{"formula": "O20 Sc3 Ta3 Ti4", "sg": "Cmmm", "xc": "r2SCAN", "cell volume per atom [Å3/atom]": 11.2}
{"formula": "Br1 N1 Th1", "sg": "P4/nmm", "xc": "r2SCAN+rVV10", "cell volume per atom [Å3/atom]": 21.2}
{"formula": "Ca1 S3 Sn1 Tl2", "sg": "R3m", "xc": "r2SCAN+rVV10", "cell volume per atom [Å3/atom]": 26.5}
{"formula": "In1 Li1 Pd1 Zn1", "sg": "F-43m", "xc": "r2SCAN", "cell volume per atom [Å3/atom]": 15.7}
{"formula": "Ac1 C2 Cs1 O6", "sg": "C2/c", "xc": "r2SCAN", "cell volume per atom [Å3/atom]": 16.7}
{"formula": "Y2B2Cl", "sg": "P63/mmc", "xc": "r2SCAN+rVV10", "cell volume per atom [Å3/atom]": 15.5}
{"formula": "Ca1 Nb1 O6 V1", "sg": "P1", "xc": "r2SCAN+rVV10", "cell volume per atom [Å3/atom]": 12.8}
{"formula": "ZnRh2O4 spinel", "xc": "r2SCAN", "cell volume per atom [Å3/atom]": 11.1, "lab value": "volume 11.12 Å³/atom (diffraction)"}
{"formula": "InBO2", "sg": "P21", "xc": "r2SCAN+rVV10", "cell volume per atom [Å3/atom]": 15.9}
{"formula": "Be1 Br7 Cl1 Zn1", "sg": "C2/c", "xc": "r2SCAN+rVV10", "cell volume per atom [Å3/atom]": 30.5}
{"formula": "Ca1 N3 Sc1 Ta1", "sg": "P3m1", "xc": "r2SCAN+rVV10", "cell volume per atom [Å3/atom]": 11.8}
{"formula": "LuAlWO6", "sg": "P312", "xc": "r2SCAN+rVV10", "cell volume per atom [Å3/atom]": 11.3}
{"formula": "NbSeCl", "sg": "P-3m1", "xc": "r2SCAN+D4", "cell volume per atom [Å3/atom]": 21.2}
{"formula": "Hf1 O6 Ra1 Sn1 Sr1", "sg": "Pmmm", "xc": "HSE06", "cell volume per atom [Å3/atom]": 14.2}
{"formula": "Cu3Au-type NaPb3", "xc": "r2SCAN", "cell volume per atom [Å3/atom]": 29.2, "lab value": "volume 29.13 Å³/atom (diffraction)"}
{"formula": "double perovskite Ca2LuSbO6", "xc": "r2SCAN", "cell volume per atom [Å3/atom]": 12.8}
{"formula": "Al1 Ru2 Th1", "sg": "Fm-3m", "xc": "r2SCAN", "cell volume per atom [Å3/atom]": 17.8}
{"formula": "K2 O13 Ti6", "sg": "C2/m", "xc": "HSE06", "cell volume per atom [Å3/atom]": 13.8}
{"formula": "Li3 Pb4", "sg": "P4/mmm", "xc": "r2SCAN", "cell volume per atom [Å3/atom]": 23.9}
{"formula": "P2 S4 Se2 Ti1", "sg": "Fdd2", "xc": "r2SCAN+rVV10", "cell volume per atom [Å3/atom]": 25.8}
{"formula": "Mg2Ti2CO3", "sg": "R-3m", "xc": "PBEsol", "cell volume per atom [Å3/atom]": 9.6}
{"formula": "Mg6SbPN2", "sg": "I-42m", "xc": "r2SCAN", "cell volume per atom [Å3/atom]": 15.4}
{"formula": "H1 Rb1 Te1", "sg": "R3m", "xc": "r2SCAN+rVV10", "cell volume per atom [Å3/atom]": 33.5}
{"formula": "Cr2SeCl2", "sg": "P-3m1", "xc": "r2SCAN+rVV10", "cell volume per atom [Å3/atom]": 20.4}